Formula  Symmetry  System  Method  Remark  Result  experiment
ordered Hg0.5Zn0.5Br2  -  isolated sheet, on the lattice of CdZnBr4  HSEsol  -  calculated energy band gap 3.04 eV  -
GeLi8O6  R-3  -  GGA-PBEsol  doubtful  harmonic mean of the directional hole effective masses 1.380 m_e  -
ordered Ge0.2Si0.8  R3m  -  GGA-PBEsol  -  cell volume per atom 20.5 Å³ per atom  -
GeHfO4  Cmmm  -  r2SCAN0  -  calculated min. direct gap 4.348 eV  -
ordered HfS0.25Se1.75  P3m1  +1% biaxial strain in the (0001) plane  rev-vdW-DF2  -  total energy per atom referenced to zero strain 1.990 meV atom⁻¹; average in-plane stress (σxx + σyy)/2 (tensile > 0) 1.357 GPa  -
lutetium oxide iodide (LuOI)  P4/nmm  +2% biaxial strain in the (001) plane  PBE+D3(BJ)  without LO-TO splitting  highest Γ-point phonon frequency 506 cm⁻¹  -
Fe3NiSi8  Pmmm  -  MACE-MPA-0 (machine-learned potential)  -  bulk modulus B 152 GPa  -
W2SSe3  P-3m1  at 1 GPa  GFN1-xTB (tight binding)  -  cell volume per atom 18.0 Å³ per atom  -
BrGaS  Pmmn  on the lattice of CrSBr  HSE03  -  calculated min. direct gap 1.790 eV  -
BaSrNb2O6  P4/mmm  +6.75% shear strain between [110] and [001]  SevenNet-l3i5 (machine-learned potential)  -  total energy per atom referenced to zero strain 10.87 meV atom⁻¹; tangential stress 3.719 GPa  -
CuPt-ordered InGaSb2  R3m  +0.75% biaxial strain in the (0001) plane  r²SCAN  without LO-TO splitting  highest Γ-point phonon frequency 205 cm⁻¹  -
ordered Hf0.5Zr0.5O2  C2/m  +1% biaxial strain in the (010) plane, other dimensions held  GGA-PBE  -  calculated energy band gap 3.38 eV  -
β-Ge3N4  P63/m  started as P63  GGA-PBE  doubtful: it includes the strain energy of another functional's geometry  ΔHf -0.06 eV atom⁻¹  Ge3N4 (phase not stated): formation enthalpy -15.1 kcal/mol (298 K)
dibismuth tetroxide (BiO2)  P42/mnm  -  MACE-MPA-0 (machine-learned potential)  -  cell volume per atom 15.9 Å³ per atom  BiO2 (P21/m): volume 23.80 Å³/atom (298 K, diffraction)
FeIr2Ni  P4/mmm  -  GGA-PBE  not the ground state  ρ0λ averaged over transport directions 5.316 10⁻¹⁶ Ω m²; (ρλ)_ab 5.246 10⁻¹⁶ Ω m²; c-axis resistivity–mean free path product 5.462 10⁻¹⁶ Ω m²  -
CNVW  R3m  +1% uniaxial strain along [0001]  PW91  -  cell volume per atom 10.0 Å³ per atom  -